HfNiSn half-Heusler by PBEsol → lattice parameter a 6.041 Å; vs lab value: a = 6.076 Å (laboratory powder XRD)
KNbO3 [Pm-3m] by SCAN → isotropic shear modulus 126 GPa, tensile modulus (isotropic) 311 GPa, polycrystalline Poisson's ratio ν 0.237, elastic stiffness constant C11 427 GPa, elastic stiffness constant C12 82.1 GPa, elastic stiffness constant C13 82.1 GPa; vs lab value: C11 = 255 GPa (cubic, high-temperature cubic phase), C12 = 80 GPa (cubic, high-temperature cubic phase)
C54 TiSi2 by BEEF-vdW → isotropic shear modulus 115 GPa, tensile modulus (isotropic) 274 GPa, polycrystalline Poisson's ratio ν 0.189, elastic stiffness constant C11 323 GPa, elastic stiffness constant C12 29.0 GPa, elastic stiffness constant C13 83.3 GPa; vs lab value: shear modulus = 116.9 GPa (single crystal, Hill average of Nakamura's measured elastic constants), Young's modulus = 270 GPa (orthorhombic), Poisson's ratio = 0.24
CsCl-type TlBr [Pm-3m] by PET-OMAD, harmonic, on a structure that the potential relaxed and DFT didn't (remark: without LO-TO splitting) → highest-frequency Γ mode without LO–TO splitting 39 cm-1; vs lab value: zone-centre TO phonon = 43 cm⁻¹ (infrared reflectivity oscillator fit)
Nb4AlC3 [P63/mmc] by r2SCANh → mean atomic volume 13 Å³/atom
alpha-CuInSe2 by LDA → mean atomic volume 23 Å³/atom; vs lab value: volume = 24.30 Å³/atom (293 K, diffraction)
L21 Ni2MnGa by r2SCANh → spin contribution to the Ni magnetic moment 0.97 μB, spin contribution to the Mn magnetic moment 3.96 μB; vs lab value: ordered moment = 0.24 μB (L2_1, for Ni, extrapolated to 0 K, polarised neutron scattering), ordered moment = 3.05 μB (for Mn, 220 K, powder neutron diffraction)
wurtzite InN [P63mc] by PBE0 → Debye temperature 400 K; vs lab value: Debye temperature = 660 K (298 K)
rock-salt BaO [Fm-3m] by r2SCAN+D3 → static k value 54; vs lab value: static permittivity = 34 (dielectric measurement up to radio frequencies)
BaMnO3 [P63mc], r2SCAN+U relaxed structure by r2SCAN+U with independent particles and G0W0's gap, at long wavelengths → refractive index n 2.13, linear birefringence 0.222
beta-GaS [P63/mmc] by r2SCAN+D3 → mean atomic volume 22 Å³/atom; vs lab value: volume = 21.57 Å³/atom (diffraction)
SrMn2As2 [P-3m1] by BLYP → heat of formation -0.6 eV atom⁻¹
Ruddlesden-Popper Sr2TiO4 by r2SCAN+D4 (remark: without LO-TO splitting) → highest-frequency Γ mode without LO–TO splitting 568 cm-1; vs lab value: highest zone-centre phonon = 578 cm⁻¹ (powder, Raman)
rock-salt LiBr [Fm-3m], on the r2SCAN structure by AFQMC, under hydrostatic pressure (remark: in a supercell of 8 atoms, carried to the infinite crystal by the RPA) → bulk modulus 28 GPa; vs lab value: bulk modulus = 24.3 GPa (piston volume)
MnAl2O4 spinel [Fd-3m] by r2SCAN+U → bulk modulus 199 GPa; vs lab value: bulk modulus = 200 GPa (single crystal, Brillouin scattering)
K4Nb6O17 [Pna21] by vdW-DF3-opt2 → mean atomic volume 15 Å³/atom; vs lab value: volume = 15.55 Å³/atom (diffraction)